Computed values

According to r²SCAN, BeTe (space group F$\bar{4}$3m) (+0.5% axial strain in the [001] direction) has a cell volume per atom of 23 Å³/atom.

According to MACE-MPA-0 (machine-learned potential), Zr$_{3}$Sc$_{3}$Ru$_{2}$Pd$_{4}$ (space group I4/mmm) has a cell volume per atom of 18 Å³/atom.

At the DFT-LDA level, wurtzite MgTe shows a cell volume per atom of 33 Å³/atom. In the lab, it shows a volume of 33.00 Å³/atom (diffraction).

At the GGA-PBEsol level, spinel ZnGa2O4 (space group Fd-3m) shows a cell volume per atom of 10 Å³/atom.

According to GGA-PBEsol, Cu$_{2}$CdGeSe$_{3}$Te (space group Cm) (+0.5% axial strain in the [010] direction) has a cell volume per atom of 24 Å³/atom.

At the GGA-PBEsol level, SrSnHgO$_{2}$Cl$_{2}$ (space group Cm) shows a cell volume per atom of 21 Å³/atom.

At the PET-OMat-S (machine-learned potential) level, orthorhombic perovskite BiInO$_{3}$ (space group Pna2$_{1}$) ((010) in-plane biaxial strain of +1.5%) shows a cell volume per atom of 15 Å³/atom. Experiment gives unstrained BiInO3 (Pna21) a volume of 13.99 Å³/atom (diffraction).

According to HSE06+D3(BJ), TaNb$_{2}$S$_{6}$H$_{3}$ (space group Cm) has a cell volume per atom of 14 Å³/atom.